First-principles data

## B2 NiAl (space group Pm-3m)
r²SCAN results
volume: 11.7 Å³/atom
measured: volume 11.96 Å³/atom (diffraction)

## BaRu2P2 (space group I4/mmm)
r²SCAN results
volume: 19.9 Å³/atom

## MgO2 (space group Pa-3), compare: mixture
RPBE results
volume in RPBE: 10.15 Å³ per atom
formation energy in RPBE: -1.507 eV per atom
measured: formation enthalpy -148.9 kcal/mol (298 K)

## Si: the Si(001) surface with 1 Al and 3 N added, structure f159b1
r²SCAN results
energy from the start: -4.85 eV

## LuYAl2O6 (space group Pmn21)
LDA results
calculated band gap: 5.92 eV

## CdP2 (space group Pna21)
r2SCAN+rVV10 results
volume: 23.1 Å³/atom
measured: volume 23.07 Å³/atom (diffraction)

## NaCl-type ThP
r²SCAN results
density: 8.64 g/cm³
energy above competing phases: -310 meV/atom
cohesive energy: 6.40 eV/atom
states at Fermi level: 0.60 per eV per atom
measured: density 8.81 g/cm³ (NaCl type, 298 K, P-deficient), cohesive energy 1270 kJ/mol, or 6.581 eV per atom (heats of formation)

## TiW2B4 (space group P42/mmc)
r²SCAN results
formation energy: -0.68 eV/atom